orthorhombic ZrSn (space group Cmcm, No. 63)
functional: PET-OMat-S (machine-learned potential)
atomic volume: 23.4 A^3/atom

rhombohedral Cs₂PbSe₂O₈ (space group R3̄m, No. 166)
functional: r2SCAN meta-GGA
hole effective mass (harmonic mean over directions): 2.725 m0

Ba2AuCuAl6 (space group R-3m)
functional: DFT (PBEsol)
bulk modulus K: 61 GPa

tetragonal Zn₂IBr₃ (space group P4̄m2, No. 115)
functional: DFT (PBEsol)
lowest zone-center optical phonon frequency (negative if imaginary): -155.3 cm-1

cubic BaCu₂ (space group Fd3̄m, No. 227)
functional: DFT (PBEsol)
lowest zone-center optical phonon frequency (negative if imaginary): -49.82 cm-1

tetragonal FePt₄Ni₄ (space group I4/mmm, No. 139)
functional: PBEsol+SOC
calculated electronic band gap: 0.00 eV

tetragonal SrZn₃S₄ (space group P4/mmm, No. 123)
functional: DFT (PBEsol)
lowest zone-center optical phonon frequency (negative if imaginary): -162.7 cm-1

tetragonal BaFe₂C₂ (space group I4/mmm, No. 139), -1.5% (001) biaxial strain
functional: HSE06 hybrid DFT
DOS within ~0.2 eV of EF: 0.279 states/eV per atom
strain energy Es: 8.512 meV atom⁻¹
avg. in-plane stress (+ = tension): -6.468 GPa

monoclinic CaNb₂O₆ (space group C2/m, No. 12)
functional: DFT (PBEsol)
remark: doubtful
hole effective mass (harmonic mean over directions): 1.393 m0

trigonal Hg₂Cd₄S₃Se₃ (space group P3m1, No. 156)
functional: SOGGA
formation energy from the elements: -0.41 eV/atom

orthorhombic Al₂NP (space group Pmc2₁, No. 26)
functional: SevenNet-l3i5+D3(BJ) (machine-learned potential)
Voigt–Reuss–Hill shear modulus: 41.99 GPa
polycrystalline Young's modulus (Hill): 112.2 GPa
Poisson's ratio (Hill): 0.336
empirical-model Hv: 6.340 GPa
aggregate compressional wave velocity VP: 7.674 km s⁻¹
isotropic aggregate VS: 3.812 km s⁻¹

tetragonal LuMnNO (space group P4/mmm, No. 123)
functional: r2SCAN meta-GGA
remark: not the ground state
lowest zone-center optical phonon frequency (negative if imaginary): 112.6 cm-1

orthorhombic Ge₃Si₇ (space group Imm2, No. 44)
functional: TASK
calculated electronic band gap: 0.85 eV
lab value: Si0.70Ge0.30 (alloy, amorphous): optical gap = 1.5 eV (film, hydrogenated (a-Si1-xGex:H))

cubic Pd₃InC (space group Pm3̄m, No. 221)
functional: WC
DOS within ~0.2 eV of EF: 0.380 states/eV per atom

orthorhombic Cu₂CaGeS₂Te₂ (space group Fmm2, No. 42)
functional: evGW0@r2SCAN
calculated Eg^dir: 1.708 eV

Hf2CP (space group P63/mmc)
functional: DFT (PBEsol)
bulk resistivity at room temperature: 26.3 μΩ·cm

In3AlSb2As2 (space group C2), at 1.5 GPa
functional: HSE06 hybrid DFT
calculated electronic band gap: 0.94 eV

Na2CaPbBr6 (space group R3)
functional: DFT-LDA
remark: doubtful: it includes the strain energy of another functional's geometry
formation energy from the elements: -1.73 eV/atom

orthorhombic AlB₂N₃ (space group Imm2, No. 44)
functional: r2SCAN meta-GGA
remark: without LO-TO splitting
highest-frequency Γ mode without LO–TO splitting: 956 cm-1

cubic NbO (space group Pm3̄m, No. 221), +2% (110) biaxial strain
functional: SevenNet-0 (machine-learned potential)
remark: without LO-TO splitting
highest-frequency Γ mode without LO–TO splitting: 378 cm-1

Mg2SnGeO6 (space group R3)
functional: rigid-ion Morse (force field)
bulk modulus K: 165 GPa

orthorhombic BaCu₃O₄ (space group Cmmm, No. 65), +1% (010) biaxial strain
functional: r2SCAN meta-GGA
remark: without LO-TO splitting
highest-frequency Γ mode without LO–TO splitting: 585 cm-1

tetragonal NaLaVO₄ (space group P4/nmm, No. 129), -1.5% axial strain in the [001] direction
functional: SevenNet-0 (machine-learned potential)
remark: not the ground state
lowest zone-center optical phonon frequency (negative if imaginary): 60.04 cm-1

rhombohedral SrPtZn₂ (space group R3̄m, No. 166)
functional: r2SCAN meta-GGA
formation energy from the elements: -0.60 eV/atom

orthorhombic Zr₂CoIr₃In₂ (space group C222, No. 21)
functional: rev-vdW-DF2
DOS within ~0.2 eV of EF: 0.328 states/eV per atom

scheelite-type CaMoO4 (space group I41/a)
functional: r2SCAN meta-GGA
a: 5.226 Å
lattice parameter c: 11.38 Å
calculated density: 4.274 g cm⁻³
average distance from each atom to its closest neighbor: 1.888 Å
minimum first-shell distance around Mo: 1.776 Å
distance from Mo to its farthest first-shell neighbor: 1.776 Å
lab value: a = 5.23, c = 11.44 Å, density = 4.28 g/cm³ (scheelite)

rhombohedral Mg₂AlBiO₆ (space group R3, No. 146)
functional: SevenNet-l3i5 (machine-learned potential)
bulk modulus K: 157 GPa

cubic SrSe (space group Fm3̄m, No. 225), fixed BaSe cell
functional: B3PW91
calculated electronic band gap: 3.50 eV
lab value: unstrained SrSe (Fm-3m): band gap = 3.81 eV (single crystal, optical spectra)

rhombohedral CuYTe₂ (space group R3m, No. 160), fixed CuInTe₂ cell
functional: r2SCAN meta-GGA
lowest zone-center optical phonon frequency (negative if imaginary): 15.44 cm-1

tetragonal Co₂HfSi₂ (space group I4/mmm, No. 139)
functional: CHGNet 0.3.0 (machine-learned potential)
remark: without LO-TO splitting
highest-frequency Γ mode without LO–TO splitting: 386 cm-1

AgGa3As2S2 (space group P-4m2), on the lattice of AgGa3As2Se2
functional: BLYP
lowest zone-center optical phonon frequency (negative if imaginary): 35.01 cm-1

trigonal In₃P₂Sb (space group P3m1, No. 156)
functional: PET-OMAD-S (machine-learned potential)
remark: without LO-TO splitting
highest-frequency Γ mode without LO–TO splitting: 310 cm-1
lab value: In3P2Sb (alloy, F-43m): highest zone-centre phonon = 295 cm⁻¹ (film, room-temperature Raman scattering)